Simulation summary

Task: estimate the BLYP result for Bi$_2$Mo$_2$O$_9$ in P2$_1$/c (remark: the highest of several in any direction).
Answer: longitudinal optical phonon frequency at the Γ point 891 1/cm

Task: estimate the revPBE+D3 result for szomolnokite (FeSO$_4$·H$_2$O) in C2/c (remark: D3 may have made this false).
Answer: m$_{spin}$(Fe) 3.35 μB

Experiment gives ScAg (Pm-3m) a = 3.412 Å (experimental lattice constant quoted from earlier work).
Q: What does GGA-PBEsol give for CsCl-type ScAg?
A: The lattice constant a is 3.383 Å.

Task: estimate the CAM-B3LYP result for PbVO2(SeO3)F in Pbca (on the r2SCAN structure).
Answer: calculated E$_g$^dir 7.09 eV

In the lab, PbHfO3 (Pbam) shows a volume of 14.12 Å³/atom (diffraction).
Q: What does GGA-PBE give for orthorhombic lead hafnium oxide in Pbam?
A: The cell volume per atom is 14.5 Å³ per atom.

Q: What does optB86b-vdW give for RuGa$_2$ in Fddd?
A: The cell volume per atom is 14.2 Å³ per atom.

When ZrSi (Pnma) is measured, the volume is 17.41 Å³/atom (diffraction).
Task: estimate the optB86b-vdW result for alpha-zirconium monosilicide.
Answer: cell volume per atom 17.6 Å³ per atom

When Ru3Sn7 (Im-3m) is measured, a = 9.35 Å (D8f).
Task: estimate the r2SCAN+D3 result for Ru$_3$Sn$_7$ in Im$\bar{3}$m.
Answer: lattice constant a 9.351 Å

Q: What does GGA-PBE give for Eu3S4 in I-43d?
A: The ΔE$_f$ is -1.96 eV atom⁻¹.

When Na2In2GeS6 (Cc) is measured, a = 12.165, b = 7.821, c = 12.236 Å (single crystal, 293 K, single-crystal X-ray diffraction, on the paper's own axes).
Q: What does rev-vdW-DF2 give for Na$_2$In$_2$GeS$_6$ in Cc?
A: The lattice constant a is 12.224 Å, the lattice parameter b is 7.817 Å, the c lattice constant is 12.373 Å and the β angle is 109.06 deg.

In experiments on SrF2 (Fm-3m), the zone-centre LO phonon is 391 cm⁻¹ (fluorite, single crystal, infrared).
Task: estimate the B3LYP result for cubic strontium difluoride in Fm$\bar{3}$m.
Answer: top Γ-point phonon frequency ν$_{max}$ with the long-range dipole-dipole (LO-TO) correction 376 1/cm and longitudinal optical phonon frequency at the Γ point 376 1/cm

Experiment gives UB2 (P6/mmm) a formation enthalpy of -164.43 kJ/mol (298 K).
Q: What does revTPSS give for AlB2-type uranium diboride?
A: The ΔE$_f$ is -0.64 eV atom⁻¹.

Q: What does GGA-PBEsol give for pyrite FeS2 in Pa-3?
A: The m$_{spin}$(Fe) is 0.00 μB.

Experiment gives LuMnO3 (P63cm) a band gap of 1.1 eV (single crystal, onset of optical conductivity).
Task: estimate the SCAN result for h-lutetium manganite in P6$_3$cm.
Answer: calculated bandgap energy 1.29 eV

When Cu3NbS4 (P-43m) is measured, the volume is 20.80 Å³/atom (294 K, diffraction).
Q: What does HSE give for sulvanite copper niobium sulfide in P$\bar{4}$3m?
A: The cell volume per atom is 21.6 Å³ per atom.

Experimentally, CuInSe2 (I-42d) has a shear modulus of 21.81 GPa (polycrystal, 295 K, from pulse-echo speeds of sound), a Young's modulus of 68.8 GPa (chalcopyrite, ultrasound) and a Poisson's ratio of 0.35 (polycrystal, 295 K, from pulse-echo speeds of sound).
Q: What does RPBE give for chalcopyrite CuInSe2 in I-42d?
A: The rigidity modulus μ of the isotropic aggregate is 20.9 GPa, the isotropic Young's modulus is 54.4 GPa, the ν$_{iso}$ is 0.303, the c$_{11}$ is 62.8 GPa, the c$_{12}$ is 37.5 GPa and the c$_{13}$ is 37.7 GPa.